When rhombohedral MoB2 is calculated with r2SCAN, the calculated VBM–CBM gap is 0.00 eV. Experiment gives MoB2 (hexagonal, P6/mmm) a band gap of 0 eV (metallic, no gap).
When Al1 N2 Sc1 [P3m1, #156] (-3% biaxial strain parallel to (0001)) is calculated with PBE, the mean atomic volume is 12.2 A^3/atom.
When B2 C1 La1 Rh2 [I4/mmm, #139] is calculated with MACE-MPA-0 (machine-learned potential), the mean atomic volume is 13.1 A^3/atom.
When B2 CoAl [Pm-3m] is calculated with LDA, the DOS within ~0.2 eV of EF is 0.389 states/eV per atom and the Fermi velocity averaged over the Fermi surface is 3.068 10⁵ m/s.
When beta′-ZnCu is calculated with r2SCAN, the DOS within ~0.2 eV of EF is 0.235 states/eV per atom, the Fermi velocity averaged over the Fermi surface is 13.40 10⁵ m/s, the modulus of rigidity (Hill average) is 41.20 GPa, the Young's modulus (Voigt–Reuss–Hill average) is 112.2 GPa, the elastic constant C11 is 146.7 GPa and the elastic constant C12 is 129.0 GPa. As measured, it has a shear modulus of 36.9 GPa (298 K, Hill average of single-crystal elastic constants, ultrasonic), a C11 of 127.9 GPa (beta-brass, single crystal, 298 K, ultrasonic pulsing) and a C12 of 109.7 GPa (experiment). As measured, ZnCu (bcc) has a Young's modulus of 98.067 GPa (polycrystal).
When rock-salt SrSe [Fm-3m] is calculated with PBEsol, the mean atomic volume is 29.7 A^3/atom. As measured, SrSe (Fm-3m) has a volume of 30.23 Å³/atom (diffraction).
When hcp Ag is calculated with r2SCAN, the resistivity ρ at 300 K is 1.9 μΩ cm. In experiments on Ag (Fm-3m), the resistivity is 1.6 μΩ cm (300 K).
When Cd2 S1 Se1 [P-4m2, #115] (-0.8% biaxial strain parallel to (001)) is calculated with HSE06@PBE, the calculated smallest valence-to-conduction band gap at the same k-point is 1.619 eV.
We ran PBEsol on delafossite AgInO2 [R-3m] (remark: without LO-TO splitting) and found that its highest phonon wavenumber at q = 0 (without LO–TO splitting) is 601 cm-1. Measurements on AgInO2 (R-3m) find a highest zone-centre phonon of 614 cm⁻¹ (3-layer polytype, powder, Raman).
We ran PBEsol on sudburyite (PdSb) [P63/mmc] (+3% biaxial strain in the (0001) plane) and found that its mean atomic volume is 20.8 A^3/atom. In the lab, unstrained PdSb (P63/mmc) shows a volume of 20.10 Å³/atom (diffraction).
When zinc-blende InP [F-43m] is calculated with PBEsol, the calculated smallest valence-to-conduction band gap at the same k-point is 0.569 eV. Measurements on it find a band gap of 1.35 eV (cubic (-43m)).
When α-Sn [Fd-3m] (+2.25% biaxial strain in the (110) plane) is calculated with PW91, the calculated VBM–CBM gap is 0.00 eV. In experiments on unstrained Sn (Fd-3m), the band gap is 0 eV (at an unstated temperature).
When Pb3 Se2 Te1 [P-3m1, #164] is calculated with PBEsol, the formation energy is -0.48 eV/atom.
We ran PBEsol on Ge1 O2 [I41/amd, #141] and found that its bulk modulus B0 is 182 GPa. In experiments on Ge1 O2 (rutile structure, P42/mnm), the bulk modulus is 257.6 GPa (298 K, adiabatic).
We ran PBE0 on Te1 Zn1 (-1% biaxial strain parallel to (001)) and found that its calculated smallest valence-to-conduction band gap at the same k-point is 2.916 eV. In the lab, unstrained Te1 Zn1 (F-43m) shows a band gap of 2.26 eV (bulk).
When half-Heusler ScAuSn [F-43m] is calculated with PBEsol, the bulk modulus B0 is 102 GPa.
When PtCoO2 delafossite (+1.5% biaxial strain parallel to (0001)) is calculated with PBE, the DOS within ~0.2 eV of EF is 0.157 states/eV per atom and the Fermi velocity averaged over the Fermi surface is 6.529 10⁵ m/s.
We ran PET-MAD-S 1.6 (machine-learned potential) on Sc2InN3 [I4/mmm] and found that its mean atomic volume is 11.8 A^3/atom.
When hexagonal Li3P ((11-20) plane strained biaxially by +2%, remaining dimensions unchanged) is calculated with GW (G0W0@PBE), the calculated VBM–CBM gap is 1.46 eV.
We ran PBEsol on Si2 V1 Zr1 [P4/mmm, #123] and found that its elastic constant C13 is 35.22 GPa, its elastic constant C33 is 311.2 GPa, its elastic constant C44 is 16.86 GPa, its orientationally averaged unscreened plasma frequency is 3.472 eV, its basal-plane Drude plasma energy ħω_p is 3.397 eV and its Drude plasma energy ħω_p along the c axis is 3.617 eV.
We ran r2SCAN on antifluorite Na2Te and found that its mean atomic volume is 32.3 A^3/atom. Experimentally, it has a volume of 32.60 Å³/atom (diffraction).
When B1 Ga1 P2 [P3m1, #156] is calculated with LDA (remark: without LO-TO splitting), the highest phonon wavenumber at q = 0 (without LO–TO splitting) is 716 cm-1.
When magnesite (MgCO3) [R-3c, #167] (-1% biaxial strain parallel to (0001)) is calculated with PET-MAD-S 1.6+D3(BJ) (machine-learned potential), the mean atomic volume is 9.1 A^3/atom. In the lab, unstrained MgCO3 (R-3c) shows a volume of 9.32 Å³/atom (diffraction).
When Si2N2O [Cmc21] (at 1.5 GPa) is calculated with PBEsol, the calculated smallest valence-to-conduction band gap at the same k-point is 5.034 eV.